With PBE, we obtain for Al3AsSb2 (space group Imm2) a longitudinal wave velocity of the polycrystalline aggregate of 4.977 km s⁻¹, an aggregate shear-wave velocity VS of 2.881 km s⁻¹ and a Debye temperature from elastic constants of 313.7 K.
With PBE, we obtain for hexagonal Zr₃Si₃N₈ (space group P6̄) an elastic constant C33 of 290.7 GPa, an elastic constant C44 of 26.50 GPa, a Voigt-Reuss-Hill Poisson ratio ν_VRH of 0.379, a longitudinal wave velocity of the polycrystalline aggregate of 6.892 km s⁻¹, an aggregate shear-wave velocity VS of 3.046 km s⁻¹ and a Debye temperature from elastic constants of 426.1 K.
With PBE, we obtain for Ba2RuTaO6 (space group Fm-3m) a net spin moment of 0.10 μB per atom.
With optB86b-vdW, we obtain for TiB (space group Pnma) (+3% biaxial strain in the (100) plane) a density of electronic states g(E) within roughly 0.2 eV on either side of the Fermi level of 0.567 states/eV per atom.
With SevenNet-l3i5 (machine-learned potential), we obtain for Ba2HfReO6 (space group P4/mmm) an isotropic shear modulus μ (Hill approximation) of 77.01 GPa, a polycrystalline Young's modulus (Hill) of 201.0 GPa, an elastic constant C11 of 299.5 GPa, an elastic constant C12 of 118.4 GPa, an elastic constant C13 of 104.2 GPa and an elastic constant C33 of 293.1 GPa.
Calculations on hexagonal ordered AlSe₀.₅S₀.₅ (space group P6̄m2) with r2SCAN yield an electron band mass of 0.51 m₀.
Calculations on orthorhombic NbV₂TiO₈ (space group Cmm2) (under +1.5% shear between [001] and [100]) with PBEsol yield a density of electronic states g(E) within roughly 0.4 eV on either side of the Fermi level of 0.387 states/eV per atom, a spin polarization ratio near the Fermi energy of 88.44 % and a maximum spin magnetic moment on a single atom of 1.415 μB.
With AM05, we obtain for Mn (space group Fm-3m) an elastic constant C44 of 198.3 GPa, a Voigt-Reuss-Hill Poisson ratio ν_VRH of 0.301, a longitudinal wave velocity of the polycrystalline aggregate of 7.557 km s⁻¹, an aggregate shear-wave velocity VS of 4.030 km s⁻¹ and a Debye temperature from elastic constants of 616.1 K. In experiments on Mn (A12, I-43m), the transverse speed of sound is 3280 m/s, or 3.28 km/s. In experiments on Mn (I-43m), the Debye temperature is 410 K (calorimetric, low-temperature limit). In experiments on Mn (cubic), the Poisson's ratio is 0.24. In experiments on Mn (α, I-43m), the longitudinal speed of sound is 5560 m/s (293 K).
With PBE, we obtain for hexagonal MoN (space group P6₃mc) (pressurized to 8 GPa) a volume per atom of 11.5 A^3/atom.
With PBE, we obtain for monoclinic MoW₂ZrN₄ (space group P2/m) a density of electronic states g(E) within roughly 0.2 eV on either side of the Fermi level of 0.409 states/eV per atom.
Calculations on hexagonal Ni₂K₂CsF₉ (space group P6₃/mmc) with PBE+U yield a formation energy from the elements of -2.44 eV/atom.
Calculations on tetragonal MnCoCu₂O₄ (space group I4̄m2) (+1% (001) biaxial strain) with LDA+U yield a net spin moment of 0.92 μB per atom.
Calculations on anatase TiO2 (space group I41/amd) with LDA yield a calculated lowest direct bandgap of 2.375 eV. As measured, it has a smallest direct gap of 3.5 eV (anatase).
With RPBE, we obtain for cubic Cu₂Ni (space group Fm3̄m) a longitudinal wave velocity of the polycrystalline aggregate of 4.227 km s⁻¹, an aggregate shear-wave velocity VS of 0.609 km s⁻¹ and a Debye temperature from elastic constants of 85.34 K.
With PBE, we obtain for tetragonal Al₂AgCo (space group P4/mmm) (-3% (001) biaxial strain) a net spin moment of 0.09 μB per atom.
Calculations on trigonal GaCaLiAs₂ (space group P3m1) (-3.6% (0001) biaxial strain) with SevenNet-l3i5+D3(BJ) (machine-learned potential) (remark: without LO-TO splitting) yield a highest Γ-point phonon frequency of 403 cm-1.
With PBE+D3(BJ), we obtain for TaMoSe4 (space group P-6m2) a volume per atom of 20.5 A^3/atom.
Calculations on SnPbGe2Se4 (space group Pm) (+1.5% biaxial strain in the (001) plane) with rVV10 yield a calculated band gap of 0.60 eV.
Calculations on Cu (pressurized to 4 GPa) with PBEsol yield a density of electronic states g(E) within roughly 0.2 eV on either side of the Fermi level of 0.292 states/eV per atom, an average vF of 11.05 10⁵ m/s and a melting point of 1575 K. Measurements on Cu (fcc, Fm-3m) at ambient pressure find a melting point of 1356 K (in vacuum).
With LDA, we obtain for monoclinic ordered SnSe₀.₇₅S₁.₂₅ (space group Cm) a calculated band gap of 0.70 eV. In the lab, SnSe0.75S1.25 (alloy, P-3m1) shows an optical gap of 1.71 eV (300 K, piezoreflectance).
With r2SCAN, we obtain for rhombohedral ordered In₂S₁.₅Se₁.₅ (space group R32) (remark: without LO-TO splitting) a highest Γ-point phonon frequency of 289 cm-1.
With PBE+D3, we obtain for rhombohedral Zn₅MgO₆ (space group R3) (remark: doubtful: it includes the strain energy of another functional's geometry) a formation energy from the elements of -1.65 eV/atom.
With PBE+D3, we obtain for orthorhombic MgCaF₄ (space group Cmcm) a volume per atom of 13.5 A^3/atom.
With GLLB-SC, we obtain for tetragonal InKTe₂ (space group I4/mcm) (+4.5% (110) biaxial strain) an electron band mass of 0.39 m₀.